First-principles data

| compound | symmetry | system | functional | remark | result | experiment |
|---|---|---|---|---|---|---|
| GeSiO4 | C2221 | - | PBEsol | - | electron effective mass m* 0.60 m_e | - |
| Al5GaN6 | P31m, No. 157 | - | PBEsol | - | lowest ω_opt(Γ) (< 0 if imaginary) 200.8 cm⁻¹; direction-averaged optical dielectric constant 4.748; n_avg (long-wavelength limit, mean over directions) 2.179; double refraction (ne − no) 0.048 | - |
| Hf2CN | P2/m, No. 10 | S_{N} (site 1 of 2), 1 in every 6 substituted | SevenNet-0 (machine-learned potential) | - | substitution energy 1.48 eV | - |
| SnGeCr2Te6 | - | sheet | PBE+U | doubtful | electron affinity χ 4.24 eV | - |
| Bi2Te2Se | - | sheet | PBE | doubtful | electron affinity χ 4.41 eV | - |
| Zr4PtZn(100) | C2/m, No. 12 | 5.4 Å thick | PBEsol | - | work function Φ 3.74 eV | - |
| Si2CGe | P3m1 | (11-20) surface, 3.4 Å film | PBEsol | - | average nearest-neighbor distance ⟨dNN⟩ 1.990 angstrom; separation of the film's two opposite outermost atomic planes 2.891 angstrom; minimum atomic pair distance r_min 1.760 angstrom | - |
| Zn2SeTe | P3m1, No. 156 | - | PBE | - | electron effective mass m* 0.08 m_e | - |
| InSbTe3 | R3m, No. 160 | sheet, layer count 3 | PBE+D3(BJ) | - | average nearest-neighbor distance ⟨dNN⟩ 2.981 angstrom; thickness t measured between outermost atomic centres 26.72 angstrom; mean interlayer d-spacing 9.806 angstrom | - |
| MgZn4O5 | R3m, No. 160 | neutral V_{O} (site 3 of 5), 30-site supercell | HSE06@PBE | - | calculated largest Eg near the Fermi energy 2.196 eV; calculated energy of the lowest unoccupied state relative to the highest occupied state 2.196 eV | Mg0.2Zn0.8O (wurtzite, P63mc): band gap = 3.58 eV (film, 300 K, UV-Vis transmittance and reflectance) |
| half-Heusler lithium zinc phosphide | - | - | LDA | - | double refraction (ne − no) 0.000 | - |
| PtNiSi2(010) | Pmn2_1, No. 31 | 10.8 Å thick | PBE | - | average nearest-neighbor distance ⟨dNN⟩ 2.349 angstrom; separation of the film's two opposite outermost atomic planes 9.703 angstrom; minimum atomic pair distance r_min 2.297 angstrom | - |
| β-trisilicon tetranitride(0001) | P6_3/m, No. 176 | 5.9 Å thick | PBE | - | ionization potential (IP) 6.14 eV | - |
| CdInAlO4 | R3m | (11-20) surface, 5.0 Å film | PBE+D3 | - | ionization potential (IP) 5.51 eV | - |
| MgCd2S3 | I-4m2, No. 119 | Sb_{S} (next to 4 Cd), 1 in every 15 substituted | PBE | - | net spin magnetic moment per cell 0.999 μB; largest single-site spin moment (m_max) 0.218 μB | - |
| YScAl2N4 | Pmmm, No. 47 | - | PBEsol | - | cell volume per atom 10.9 A^3/atom | - |